Simulation summary

tetragonal CaPt₃P (space group I4mm), neutral interstitial Ca, 25-atom simulation cell
functional: AM05
near-Fermi-level density of states (DOS, window half-width ≈ 0.4 eV): 0.379 states/eV per atom

YSc2ZrSb2 (space group I4mm), neutral Y vacancy, 30-atom cell
functional: WC
near-Fermi-level density of states (DOS, window half-width ≈ 0.4 eV): 1.135 states/eV per atom

tetragonal NbCuAl (space group I4mm), neutral H interstitial, 27-atom simulation cell
functional: HSE12s
near-Fermi-level density of states (DOS, window half-width ≈ 0.4 eV): 0.287 states/eV per atom

trigonal NbVI₆ (space group P-31m), neutral I vacancy, 24-atom simulation cell
functional: rVV10
near-Fermi-level density of states (DOS, window half-width ≈ 0.4 eV): 0.689 states/eV per atom
spin polarization around the Fermi energy: -6.00 %
total spin moment m_s of the cell: 4.961 Bohr magnetons
largest atomic spin magnetic moment: 2.209 Bohr magnetons

hexagonal Ti₄SnPN₂ (space group P-6m2), substitutional Nb on the Ti site (site 2 of 2), site fraction 1/16
functional: PBEsol
near-Fermi-level density of states (DOS, window half-width ≈ 0.4 eV): 0.523 states/eV per atom

rhombohedral Bi (space group R-3m), substitutional Sn atom, site fraction 1/32
functional: PBEsol
remark: doubtful
near-Fermi-level density of states (DOS, window half-width ≈ 0.4 eV): 0.316 states/eV per atom

tetragonal Cs₂IrClBr₅ (space group I4mm)
functional: HSE06
near-Fermi-level density of states (DOS, window half-width ≈ 0.4 eV): 0.045 states/eV per atom
spin polarization around the Fermi energy: -67.82 %
largest atomic spin magnetic moment: 0.673 Bohr magnetons

MoAl5 (space group P6322), Zr substituting for Mo, 1 in 8
functional: LDA
near-Fermi-level density of states (DOS, window half-width ≈ 0.4 eV): 0.252 states/eV per atom

monoclinic TaV₂SnS₈ (space group P2/m)
functional: HSE06+D3(BJ)
near-Fermi-level density of states (DOS, window half-width ≈ 0.4 eV): 0.169 states/eV per atom
spin polarization around the Fermi energy: 67.74 %
largest atomic spin magnetic moment: 1.760 Bohr magnetons

cubic MnGe (space group P2₁3)
functional: HSE06
near-Fermi-level density of states (DOS, window half-width ≈ 0.4 eV): 0.393 states/eV per atom
spin polarization around the Fermi energy: -19.94 %
largest atomic spin magnetic moment: 3.117 Bohr magnetons
lab value: ordered moment = 1.81 μB (B20, for Mn, neutron powder diffraction)

cubic AgCu₂ (space group Fd-3m), neutral antisite Cu on the Ag sublattice, 48-atom simulation cell
functional: r2SCAN+SOC
near-Fermi-level density of states (DOS, window half-width ≈ 0.4 eV): 0.281 states/eV per atom

tetragonal Mg₂ScCu (space group P4mm), neutral Cu vacancy, 32-atom simulation cell
functional: OFR2
near-Fermi-level density of states (DOS, window half-width ≈ 0.4 eV): 0.662 states/eV per atom

triclinic Ti₂CN (space group P-1), neutral antisite N on the C sublattice (site 1 of 2), 24-atom simulation cell
functional: LDA
near-Fermi-level density of states (DOS, window half-width ≈ 0.4 eV): 0.340 states/eV per atom

GeSi2C2Sn (space group Pmm2), B substituting for C (next to 4 Si), 1 in 8
functional: SOGGA
near-Fermi-level density of states (DOS, window half-width ≈ 0.4 eV): 0.161 states/eV per atom

hexagonal W₂Ir₃Co₃ (space group P-6m2), neutral antisite Ir on the Co sublattice, 24-atom simulation cell
functional: HSE06
near-Fermi-level density of states (DOS, window half-width ≈ 0.4 eV): 0.275 states/eV per atom
spin polarization around the Fermi energy: 6.00 %
largest atomic spin magnetic moment: 1.857 Bohr magnetons

tetragonal TiFePt₁₄ (space group P4/mmm), neutral Pt vacancy (site 4 of 5), 32-atom simulation cell
functional: r2SCAN
near-Fermi-level density of states (DOS, window half-width ≈ 0.4 eV): 0.906 states/eV per atom
spin polarization around the Fermi energy: -0.36 %
total spin moment m_s of the cell: 10.02 Bohr magnetons
largest atomic spin magnetic moment: 3.564 Bohr magnetons